Simulation summary

| Formula | Space group | Case | Method | Remark | Result | experiment |
|---|---|---|---|---|---|---|
| Hg5S4Se | I-4m2 | - | DFT-PBEsol | - | shear modulus (Hill average) 15.21 GPa; Young's modulus (Hill average) 41.98 GPa; elastic constant C11 85.26 GPa; elastic constant C12 37.09 GPa; elastic constant C13 52.69 GPa; elastic constant C33 68.16 GPa | - |
| Cs2AgYI6 | P4/mmm | - | PET-OMAD-S (machine-learned potential) | - | shear modulus (Hill average) 6.56 GPa; Young's modulus (Hill average) 17.15 GPa; elastic constant C11 42.49 GPa; elastic constant C12 7.98 GPa; elastic constant C13 7.39 GPa; elastic constant C33 16.51 GPa | - |
| SnGeO2 | P4/nmm | +2% uniaxial strain along [110] | rev-vdW-DF2 | - | volume 16 Å³/atom | - |
| Fe6CoPt | P4/mmm | - | PET-OMat-S (machine-learned potential) | without LO-TO splitting | top optical phonon 278 cm-1 | - |
| MgZnO2 | P-4m2 | - | DFT-r2SCAN | - | static permittivity 7 | - |
| Ag2Ga3 | P-3m1 | - | DFT-PBEsol | - | volume 18 Å³/atom | - |
| Sn9Si | R3m | - | DFT-PBEsol | - | energy of formation 0.1 eV/atom | - |
| AuCu2Sn3 | Cm | -0.75% biaxial strain in the (001) plane | r²SCAN+D3(BJ) | - | density of states within about 0.4 eV of the Fermi level 0.332 states/eV per atom; energy relative to the unstrained cell 0.938 meV/atom; mean in-plane stress, positive in tension -0.998 GPa | - |
| CoNiSi | P63/mmc | - | DFT-PBEsol | - | net moment 0.1 μB/atom | - |
| CoNiSi2Ge2 | R-3m | - | DFT-PBE | - | density of states at the Fermi level 0.208 states/eV per atom | - |
| wüstite (iron monoxide) | - | - | revPBE | - | density of states within about 0.2 eV of the Fermi level 0.643 states/eV per atom; mean Fermi velocity 3.129 10⁵ m/s; spin polarisation near the Fermi level -99.82 %; largest spin moment on one atom 3.740 μB | ordered moment = 4.03 μB (for Fe, for the composition Fe₀.₉₉O, at 8 K, by neutron diffraction, on a powder) |
| ZnTi2P2Cl2 | Cm | - | PET-OMat-S (machine-learned potential) | - | volume 20 Å³/atom | - |
| edgarbaileyite (Hg6Si2O7) | - | +2% isotropic strain within the (010) plane | DFT-PBEsol | - | longest distance from Hg to its first shell of neighbours 2.199 Å; strain normal to the (010) plane -3.760 % | - |
| RbGaF4 | I-4m2 | in the CsGaF4 lattice | PET-MAD-S 1.6 (machine-learned potential) | - | bulk modulus 8 GPa | - |
| RhCo2Ag | P3m1 | - | DFT (LDA) | doubtful: it includes the strain energy of another functional's geometry | energy of formation 0.3 eV/atom | - |
| SmMn2AlAs | I4mm | - | DFT-PBEsol | - | density of states within about 0.2 eV of the Fermi level 2.201 states/eV per atom; spin polarisation near the Fermi level 56.27 %; largest spin moment on one atom 5.298 μB | - |
| CdMnTe2 | Cm | -0.75% uniaxial strain along [010] | DFT-PBEsol | - | net moment 0.0 μB/atom | - |
| Hf3WTi2N6 | C2/m | - | PET-OMAD-S (machine-learned potential) | - | bulk modulus 282 GPa | - |
| Rb2NiTe2 | Immm | +1% [010] uniaxial strain | DFT-PBE | without LO-TO splitting | top optical phonon 228 cm-1 | - |
| CdInAlO4 | R3m | - | MACE-MPA-0 (machine-learned potential) | - | volume 13 Å³/atom | - |
| wurtzite SiGe | P63mc | - | DFT (LDA) | - | bulk modulus 86 GPa | - |
| BaCuSF | P4/nmm | - | WC | - | mean electron mass 0.50 m_e | - |
| LaNiGa2 | Cmmm | +0.75% isotropic strain within the (001) plane | MACE-MPA-0 (machine-learned potential) | - | volume 20 Å³/atom | - |
| P2O3 (phosphorus(III) oxide) | Pccn | - | PBE+D4 | - | calculated band gap 2.0 eV | - |